monoclinic CoPdSi<sub>2</sub> (P2<sub>1</sub>)
functional: GGA-PBEsol
remark: without LO-TO splitting
highest phonon wavenumber at q = 0 (without LO–TO splitting): 377 1/cm

h-BN, +0.75% uniaxial deformation along [1-100]
functional: r²SCAN+rVV10
remark: without LO-TO splitting
highest phonon wavenumber at q = 0 (without LO–TO splitting): 1360 1/cm
measured: unstrained BN (hexagonal, AA' stacking, P63/mmc): highest zone-centre phonon = 1366 cm⁻¹ (Raman spectroscopy)

hexagonal GaTi<sub>4</sub>C<sub>2</sub>Se (P-6m2)
functional: r²SCAN-L
near-Fermi-level density of states (DOS, window half-width ≈ 0.2 eV): 0.285 states/eV per atom

monoclinic Ga<sub>4</sub>B<sub>2</sub>N<sub>4</sub>AsP (Cm)
functional: rSCAN
remark: doubtful: it includes the strain energy of another functional's geometry
ΔE<sub>mix</sub> vs. Imm2 Ga<sub>2</sub>BN<sub>2</sub>P and Imm2 Ga<sub>2</sub>BN<sub>2</sub>As: 1.644 meV atom⁻¹

Ti2AlC (R3m)
functional: GGA-PBEsol
near-Fermi-level density of states (DOS, window half-width ≈ 0.2 eV): 0.349 states/eV per atom
⟨v<sub>F</sub>⟩: 4.069 10⁵ m/s
polarization-averaged intraband plasma energy: 3.545 eV
unscreened plasma energy in the basal plane: 4.205 eV
bare c-axis plasma frequency ω<sub>p</sub>,c: 1.526 eV
direction-averaged ρλ: 18.31 10⁻¹⁶ Ω m²

trigonal AlAgSe<sub>2</sub> (P3m1), +1.5% uniaxial deformation along [1-100]
functional: revTPSS
strain energy E<sub>s</sub>: 1.096 meV atom⁻¹
applied uniaxial stress (σ > 0 for tension): 1.111 GPa

tetragonal NbLa<sub>2</sub>AsO<sub>8</sub> (I-4m2)
functional: WC
formation energy per atom: -2.7 eV/atom

orthorhombic ordered CGe<sub>0.5</sub>Si<sub>3.5</sub> (Imm2)
functional: PET-OMat-S (machine-learned potential)
bulk modulus: 110 GPa